(11-20) C2 Mo3 N2 Ti1 surface in P-3m1, no. 164, t_film = 5.7 Å by r2SCAN => density of states within about 0.2 eV of the Fermi level 0.549 states/eV per atom
(100) O5 Ti1 W1 surface in Pmn2_1, no. 31, t_film = 9.4 Å by r2SCAN => electron affinity 5.3 eV
(001) orthorhombic platinum monosilicide surface, t_film = 6.0 Å by WC => density of states within about 0.2 eV of the Fermi level 0.531 states/eV per atom
bcc elemental antimony by PET-OMAD-S (machine-learned potential) => volume 26 Å³ per atom; vs experimental value: Sb (R-3m): volume = 30.21 Å³/atom (299 K, diffraction)